Simulation summary

In4O9Sc2 (space group P-3c1)
functional: r2SCAN+U
formation energy: -2.6 eV per atom

LaZn11 (space group I4_1/amd)
functional: revTPSS
formation energy: -0.2 eV per atom
measured: formation enthalpy -257 kJ/mol, or -0.222 eV per atom (give or take 0.024, at 298 K, by solution calorimetry in tin)

IrLaZr (space group P4/nmm)
functional: r²SCAN
formation energy: -0.8 eV per atom

GaMg2N4Sb (space group Pmn2_1)
functional: HSE06
formation energy: -0.4 eV per atom

Sr16Al24O48Se3Br (space group F-43m)
functional: r²SCAN
formation energy: -3.2 eV per atom

Y7InTa24N48 (space group Cm)
functional: r2SCANh
formation energy: -1.3 eV per atom

FeZn2 (space group I4/mmm)
functional: r²SCAN
formation energy: 0.0 eV per atom

BBeHf (space group P6_3/mmc)
functional: r²SCAN
formation energy: -0.6 eV per atom

AgCd2InS4 (space group Cm)
functional: HSE06
formation energy: -0.6 eV per atom

La2Cu5Zn12 (space group R-3m)
functional: r2SCAN+rVV10
formation energy: -0.3 eV per atom

NZr3 (space group R-3c)
functional: r2SCAN-L
formation energy: -1.0 eV per atom

wurtzite-stannite Cu2GeS4Zn
functional: r²SCAN
formation energy: -0.6 eV per atom

Ba2RhZn (space group P6_3/mmc)
functional: r2SCAN+rVV10
formation energy: -0.3 eV per atom

Co4FeNi8 (space group I4/m)
functional: r²SCAN
formation energy: 0.0 eV per atom

LaPt5Sn3 (space group Cmcm)
functional: r²SCAN
formation energy: -0.7 eV per atom

Co5Ga6 (space group Immm)
functional: r²SCAN
formation energy: -0.2 eV per atom

K3NbO8 (space group I-42m)
functional: r²SCAN
formation energy: -1.5 eV per atom

Fe8Pt (space group I4/mmm)
functional: r²SCAN
formation energy: -0.1 eV per atom

W2O2(PO4)(P2O7) (space group P21/c)
functional: r2SCAN+U
formation energy: -2.3 eV per atom

Zr2CBi2 (space group R-3m)
functional: r2SCAN+rVV10
formation energy: -0.7 eV per atom

Au3CsS2 (space group P-3m1)
functional: r²SCAN
formation energy: -0.6 eV per atom

Ga3GeZr4 (space group Imm2)
functional: r²SCAN
formation energy: -0.8 eV per atom

AuCs2K2 (space group P4/mmm)
functional: r2SCAN+rVV10
formation energy: -0.1 eV per atom

Nd3O7Ta (space group C222_1)
functional: r²SCAN
formation energy: -3.6 eV per atom

Ba3Nb2O8 (space group C2/c), spin-restricted
functional: r²SCAN
formation energy: -3.2 eV per atom

Ni7VS16 (space group R-3)
functional: r²SCAN
formation energy: -0.5 eV per atom

B2O6RbTa (space group Pmn2_1)
functional: r²SCAN
formation energy: -2.8 eV per atom

YAl3O6 (space group C2/c)
functional: r²SCAN
formation energy: -3.4 eV per atom

Si2Ti3 (space group P4/mbm)
functional: r2SCAN+rVV10
formation energy: -0.8 eV per atom

STi2Zr (space group P4_2/n)
functional: r²SCAN
formation energy: -0.9 eV per atom

Cu6La2Sr (space group P6/mmm)
functional: r²SCAN
formation energy: -0.1 eV per atom

Ag3Ga20InS32 (space group I-42m)
functional: HSE06
formation energy: -0.7 eV per atom